With r²SCAN, we obtain for GeSi2C2Sn (Imm2) a cell parameter a of 3.207 Å, a unit-cell parameter b of 3.565 Å, a c lattice constant of 15.81 Å, a volumetric mass density of 4.988 g/cm3, a mean NN distance of 2.021 Å and a shortest C–neighbor distance in the first coordination shell of 1.899 Å.
Calculations on HfSnS3O (Cm) (+3.6% uniaxial strain along [010]) with r²SCAN yield a volume per atom of 21.3 Å³/atom.
With GGA-PBE, we obtain for SnWO5 (I4mm) a volume per atom of 18.9 Å³/atom.
Calculations on a sheet of Sc2Sb2S3Te2Se with GGA-PBEsol yield a mean NN distance of 2.631 Å, an out-of-plane distance between the outermost atoms of 7.173 Å, a cell parameter a of 3.737 Å, a unit-cell parameter b of 14.02 Å and an avg. NN distance at the Sc site (5 neighbors) of 2.635 Å.
With WC, we obtain for CuAl2-type iron distannide (spins alternating (001) planes) a near-Fermi-level density of states (DOS, window half-width ≈ 0.4 eV) of 1.134 states/eV per atom and a maximum atom-resolved spin moment of 0.000 Bohr magnetons. In experiments on FeSn2 (I4/mcm), the ordered moment is 1.7 μB (for Fe, at 5 K).
Calculations on KNaSbNbO6 (F-43m) (+3% biaxial strain in the (110) plane) with GGA-PBEsol yield a computed electronic band gap of 1.73 eV.
With r²SCAN, we obtain for Sn3N4 (I-43d) an electron band mass of 0.10 m0.
Calculations on Cu4O2SeS (P2) with GGA-PBEsol yield a shortest S–neighbor distance in the first coordination shell of 2.269 Å and a longest S bond length in the first coordination shell of 2.276 Å.
With GGA-PBE, we obtain for Ca2TiSnO6 (R3m) a formation energy per atom of -2.55 eV atom⁻¹.
With PBE+D3(BJ), we obtain for BiSbTe3 (R-3m) (-1.5% uniaxial strain along [1-100]) a cell parameter a of 4.285 Å, a c lattice constant of 60.45 Å, a volumetric mass density of 7.324 g/cm3, a mean NN distance of 3.060 Å, a shortest Sb–neighbor distance in the first coordination shell of 3.004 Å and a longest Sb bond length in the first coordination shell of 3.156 Å.
With GGA-PBEsol, we obtain for Fe8PtNi3 (P-3m1) (-1.5% uniaxial strain along [0001]) a near-Fermi-level density of states (DOS, window half-width ≈ 0.4 eV) of 1.157 states/eV per atom, a spin polarization around the Fermi energy of -47.89 %, a maximum atom-resolved spin moment of 2.625 Bohr magnetons, a strain energy of 2.704 meV atom⁻¹ and a uniaxial normal stress (compression negative) of -4.533 GPa.
With GGA-PBEsol, we obtain for In2AlAs3 (I-4m2) a cell parameter a of 4.200 Å, a c lattice constant of 17.83 Å, a volumetric mass density of 5.082 g/cm3 and a mean NN distance of 2.550 Å.
With PET-OMat-S (machine-learned potential), we obtain for InGaO3 (R3c) a volume per atom of 11.5 Å³/atom. In experiments on InGaO3 (P63/mmc), the volume is 11.42 Å³/atom (diffraction).
Calculations on a sheet of WMoO6 with GGA-PBEsol yield a formation energy per atom of -2.04 eV atom⁻¹.
Calculations on Ca3Ag3PSb2 (P-6) (on the lattice of Ca3Ag3PAs2) with GGA-PBEsol yield a bulk modulus K of 102 GPa.
Calculations on NaY2FeO6 (R-3) (+3% uniaxial strain along [0001], other dimensions held) with HSE yield a maximum atom-resolved spin moment of 2.721 Bohr magnetons.
Calculations on rhombohedral graphite (carbon) (started as C2/m) with PET-OMat-S (machine-learned potential) (remark: doubtful: it includes the strain energy of another functional's geometry) yield a relative energy (diamond lattice taken as zero) of -95.54 meV atom⁻¹.
With DFT-LDA, we obtain for WMo (P21/m) a formation energy per atom of 0.00 eV atom⁻¹.
With DFT-LDA, we obtain for TiTaSi2 (Pmm2) (on the lattice of TiMoSi2) a near-Fermi-level density of states (DOS, window half-width ≈ 0.2 eV) of 0.529 states/eV per atom and an average electron speed at the Fermi level of 4.902 10⁵ m/s.
Calculations on CoAgZn2 (P4/mmm) (-1% biaxial strain in the (001) plane) with PW91 (remark: without LO-TO splitting) yield a highest optical phonon frequency at Γ of 225 cm⁻¹.
With r²SCAN+D3(BJ), we obtain for RbBe2BO3F2 (R32) (on the lattice of KBe2BO3F2) (remark: doubtful) a direction-averaged hole mass mh (harmonic mean) of 2.583 m0.
With SevenNet-0 (machine-learned potential), we obtain for In6GaSb7 (R3m) a formation energy per atom of -0.11 eV atom⁻¹.
With r²SCAN, we obtain for In2AlP2As (I-4m2) a volume per atom of 24.6 Å³/atom.
Calculations on LaMnGa2 (P4/mmm) (+1.2% biaxial strain in the (001) plane) with GGA-PBEsol yield a computed electronic band gap of 0.00 eV.